Computed values

Compound  Space group  Case  Functional  Result  measured
Fe2CaN3  Cmc21, no. 36  double counting: fixed, bands: pbesol, kelvin: 600  PBEsol+DMFT at 600 K with a fixed double counting, paramagnetic  energy gap from paramagnetic DMFT 0.0 eV; m*/m_band (DMFT) 1.93; Sommerfeld coefficient γ per formula unit from DMFT 17.9 mJ/(mol K²); largest long-lived local moment of the paramagnet along a single axis from dynamical mean-field theory 0.92 μB; largest unscreened (instantaneous) local moment along one axis within DMFT 2.13 μB  -
VCu3O5  P4/nmm, no. 129  -  r²SCAN+U  site magnetic moment (max.) 0.44 μB; spontaneous magnetization 0.02 T; absolute spin polarisation at the Fermi level 73 %; E(lowest non-FM order) − E(FM) -47 meV per magnetic atom  -
ordered Cd0.5Zn0.5O  P-4m2, no. 115  -  AFQMC on cohesion (against r²SCAN)  AFQMC correction to the cohesive energy -0.03 eV atom⁻¹  -
MgLi14F16  I4/mmm, no. 139  (001) face  DFT (r2SCAN)  γ_surf 0.5 J/m^2  -
LiMgSc5V2N8  P3m1  (0001) surface  DFT (r2SCAN)  γ_surf 0.5 J/m^2  -
Y2Ba2S5  Cmcm, no. 63  -  DFT (r2SCAN)  mean atomic volume 28 Å³ per atom  -
ordered Ba0.5Sr1.5TiTcO6  P4/mmm, no. 123  -  DFT (r2SCAN)  site magnetic moment (max.) 1.44 μB; spontaneous magnetization 0.00 T; E(lowest non-FM order) − E(FM) -393 meV per magnetic atom  -
gamma-CuI  F-43m  -  DFT (r2SCAN)  mean atomic volume 27 Å³ per atom  volume = 29.08 Å³/atom (diffraction)